DFT results

| Formula | Space group | System | Theory | Remark | Average volume per atom [Å3/atom] | expt. |
|---|---|---|---|---|---|---|
| tetragonal Ge3Si | P-4m2 | uniaxially strained by -1% along [001] | PET-OMat-S (machine-learned potential) | - | 22.7 | - |
| SnGe | R-3m | - | GFN1-xTB (tight binding) | - | 28.6 | - |
| hexagonal MoWCo4 | P-6m2 | - | EAM (force field) | - | 12.9 | - |
| cubic Be2Si | Fm-3m | - | SevenNet-l3i5 (machine-learned potential) | - | 12.3 | - |
| HfSi2N4 | Pm | -3% uniaxial strain along [010] | DFT-LDA | - | 11.6 | - |
| monoclinic GaVTe4 | P2/m | - | PBE+D3(BJ) | - | 25.6 | - |
| monoclinic LiMn2O3 | C2/c | - | MACE-MPA-0 (machine-learned potential) | not the ground state | 10.5 | - |
| monoclinic In4AlGaAs2Sb4 | Cm | +0.5% biaxial strain parallel to (010) | DFT (PBEsol) | - | 30.6 | - |
| Ti4W2AlSn | R-3m | - | DFT (PBE) | - | 16.6 | - |
| rhombohedral Y2MgP2Br2 | R3m | - | PET-OMat-S (machine-learned potential) | - | 29.1 | - |
| 413 MAX phase Ti4AlN3 | - | +2% biaxial strain parallel to (0001) | GFN1-xTB (tight binding) | - | 10.5 | unstrained Ti4AlN3 (P63/mmc): volume 11.33 Å³/atom (diffraction) |
| FeCoPtNi | Pmmm | -2% biaxial strain in the (001) plane | EAM (force field) | - | 11.6 | - |
| NbW2Mo3 | Cmm2 | +3% biaxial strain in the (010) plane | PET-MAD-S 1.6 (machine-learned potential) | - | 16.8 | - |
| orthorhombic WMo | Cmmm | - | RPBE | - | 16.1 | - |
| rhombohedral LaYAl2O6 | R32 | +2.4% biaxial strain parallel to (0001) | DFT (PBE) | - | 11.2 | - |
| monoclinic LiYO2 | - | uniaxially strained by -1.2% along [010] | DFT (PBEsol) | - | 12.7 | unstrained LiYO2 (P21/c): volume 12.87 Å³/atom (diffraction) |
| trigonal Sc2GeSb2Te7 | P-3m1 | - | rev-vdW-DF2 | - | 30.7 | - |
| orthorhombic Mg4S2SeTe | Cmmm | - | DFT (PBEsol) | - | 20.3 | - |
| monoclinic Ag2PdSn | Pm | -1% biaxial strain parallel to (001) | DFT (PBE) | - | 18.1 | - |
| TaSi3C4 | P3m1 | - | PET-OMat-S (machine-learned potential) | - | 11.4 | - |
| TiNiSi4 | Amm2 | - | SevenNet-l3i5 (machine-learned potential) | - | 13.4 | - |
| rhombohedral Si5C3Ge2 | R3m | - | CHGNet 0.3.0 (machine-learned potential) | doubtful: it relaxed to a cell whose proportions differ from the given one's by over 8% | 13.6 | - |
| ZrSiC2 | R3m | - | DFT (PBE) | - | 13.4 | - |
| trigonal arsenic(III) oxide | P-3m1 | - | SevenNet-l3i5 (machine-learned potential) | doubtful: it relaxed to a cell whose proportions differ from the given one's by over 8% | 11.0 | As2O3 (P21/c): volume 15.41 Å³/atom (diffraction) |
| monoclinic WMoTe4 | P2_1/m | uniaxially strained by +3% along [100] | PBE+D3(BJ) | - | 24.7 | - |
| Ge2Sb2Se5 | Cm | +1.6% biaxial strain in the (010) plane | DFT (r2SCAN) | - | 27.5 | - |
| cubic NbMo | Pm-3m | - | DFT (PBEsol) | - | 16.3 | - |
| monoclinic HfZr5N6 | C2/m | - | DFT (PBEsol) | - | 11.7 | - |
| HfZr2GeO8 | Amm2 | at 4.5 GPa | DFT (PBEsol) | - | 10.6 | - |
| trigonal CdHgTe2 | P3m1 | under an applied pressure of 1 GPa | DFT-LDA | - | 32.7 | - |
| tetragonal bismuth chloride oxide | P4/nmm | uniaxially strained by +1% along [001] | MACE-MPA-0+D3(BJ) (machine-learned potential) | - | 18.7 | unstrained BiOCl (P4/nmm): volume 18.49 Å³/atom (293 K, diffraction) |
| orthorhombic ZrTiSi2 | Pmn2_1 | +0.5% biaxial strain parallel to (001) | PET-OMat-S (machine-learned potential) | - | 16.5 | - |